Simulation summary

Formula; Symmetry; measured; Method; Remark; Result
Ga3AlN2AsSb; Pmm2, no. 25; -; PET-MAD-S 1.6 (machine-learned potential); -; atomic volume 17.3 Å^3/atom
Sc2InYTe2; P4mm, no. 99; -; HSE06; -; density of states within about 0.2 eV of the Fermi energy 0.654 states/eV per atom
IrRhSrGe2; I-4m2, no. 119; -; GGA-PBEsol; -; bulk modulus B 105 GPa
ordered SmAgZn0.5Hg0.5Ga2; C222, no. 21; -; r²SCAN; -; formation enthalpy -0.43 eV/atom
Y2MgSiO6; I4/m, no. 87; -; r²SCAN; doubtful; harmonic mean of the directional hole effective masses 2.312 m0
Al3Ag2La; P6/mmm, no. 191; -; PET-OMAD-S (machine-learned potential); without LO-TO splitting; highest-frequency Γ mode without LO–TO splitting 359 cm-1
TiTe2; Cm, no. 8; TiTe2 (P-3m1): band gap = 0 eV (metallic, no gap); HISS; doubtful; calculated band-gap energy 0.25 eV
LaBa2SbO6; Fm-3m, no. 225; -; HSE06+BSE; doubtful; "electron–hole binding energy of the lowest direct excitonic state 0.811 eV; n at 589 nm including e–h interaction 2.071"